With LDA, we obtain for Ta$_2$Al [I4/mmm, No. 139] a mean density of states in a window of roughly ±0.2 eV centred on E$_F$ of 0.985 states/eV per atom and an average Fermi velocity of 3.046 10⁵ m/s.
With PBEsol, we obtain for NiCuSn$_4$ [P4/mmm, No. 123] (under +3.6% shear between [110] and [001]) a lowest optical phonon frequency at Γ (imaginary shown as negative) of 59.93 cm^-1.
Calculations on IrCuMg$_4$ [P4/mmm, No. 123] (same cell size and shape as IrCuIn$_4$) with r²SCAN yield a ρ(300 K) of 7.4 μΩ cm.
With PET-OMat-S (machine-learned potential), we obtain for W3MoC4 [P-6m2] a bulk elastic modulus of 369 GPa.
With r²SCAN, we obtain for InGa2AlSb3As [Amm2] a calculated E$_{gap}$ of 0.27 eV.
Calculations on WIr$_2$Cu [I4/mmm, No. 139] with r2SCAN+rVV10 yield an atomic volume of 13.8 A^3/atom.
With PBEsol, we obtain for Li$_2$YScSe$_2$S$_2$ [P2/m, No. 10] a m$_h$* (harmonic average over directions) of 0.530 m_e, a Hill-averaged shear modulus G$_H$ of 32.89 GPa, a polycrystalline Young's modulus (Hill) of 81.13 GPa, an ω$_{max}$(Γ) of the simulation cell of 335.2 cm^-1, a Li$_2$YScSe$_4$–Li$_2$YScS$_4$ mixing energy (P2/m endmembers as reference) of 3.971 meV/atom and a Poisson's ratio from the Hill-averaged bulk and shear moduli of 0.233.
Calculations on 1T-HfS$_2$ (under 3 GPa pressure) with HSE06+D3(BJ) yield a calculated E$_{gap}$ of 1.46 eV. When HfS2 (1T octahedral layered, P-3m1) at ambient pressure is measured, the band gap is 1.96 eV.
With MS-PBEl, we obtain for In$_4$AlPAs$_4$ [Imm2, No. 44] a calculated direct band gap of 0.468 eV.
With HSE06, we obtain for SrCaBr$_4$ [Cmmm, No. 65] a calculated direct band gap of 5.478 eV.
With HSE06, we obtain for Ti5Ru [Cmmm] an atomic volume of 16.2 A^3/atom.
Calculations on SrMgPd$_2$ [R$\bar{3}$m, No. 166] with PBEsol yield a lowest optical phonon frequency at Γ (imaginary shown as negative) of 82.85 cm^-1, a basal-plane ρ$_e$-ph at 300 K of 8.516 μΩ cm, a 300 K lattice-scattering resistivity along c of 24.23 μΩ cm, a λ of 0.258 and an electron mean free path at 300 K of 13.48 nm.